Simulation summary

With mBJ, we obtain for AgCd2GaTe4 (I-42m) a calculated smallest direct gap of 1.421 eV.
With PET-OMAD-S (machine-learned potential), we obtain for WP2 (Cmc2_1) a lowest optical phonon at the zone centre (negative if imaginary) of 149.7 cm⁻¹.
With PET-OMat-S (machine-learned potential), we obtain for SrMg2PtCd (I4mm) a bulk modulus of 41 GPa.
With WC, we obtain for ordered KAlSe0.5S1.5 (P1) a calculated band gap of 3.29 eV.
Calculations on MgGaAlSeS2Te (P1) (biaxially strained by -1.6% in the (001) plane) with HSE12 yield a calculated smallest direct gap of 3.338 eV, an energy relative to the unstrained cell of 2.002 meV/atom and a mean in-plane stress, positive in tension of -0.800 GPa.
Calculations on ordered Zn0.25Hg0.75S0.25Se0.5Te0.25 (Pmm2) with DFT-r2SCAN yield a density of 7.305 g/cm³, a mean distance to the nearest neighbour of 2.557 Å, a lattice constant a of 4.255 Å, a lattice constant b of 8.667 Å, a lattice constant c of 6.070 Å and a mean distance from Hg to its 4 nearest neighbours of 2.704 Å.
Calculations on Sc2O3 (R-3) with r2SCAN-L yield a volume of 12.3 Å³/atom. When Sc2O3 (Ia-3) is measured, the volume is 11.92 Å³/atom (diffraction).
With DFT-r2SCAN, we obtain for Pt3Pd (Pm-3m) a formation energy of -0.03 eV/atom.